Simulation summary

We ran r²SCAN0 on Hg1 K1 Li1 Se2 (I-4m2, No. 119) and found that its calculated minimum direct band gap is 2.267 eV.
When LiHgI3 (C2/m) is calculated with rVV10, the calculated bandgap energy is 1.3 eV.
We ran r²SCAN+SOC on MoSnO4 (P213) (+3% biaxial strain in the (001) plane, other dimensions held) and found that its energy relative to the unstrained structure is 3.666 meV atom⁻¹ and its ⟨σ∥⟩ (tension positive) is 1.029 GPa.
When chalcopyrite CuInS2 (I-42d, No. 122) is calculated with DFT (LDA), the mean atomic volume is 20 Å^3/atom. Measurements on it find a volume of 21.04 Å³/atom (diffraction).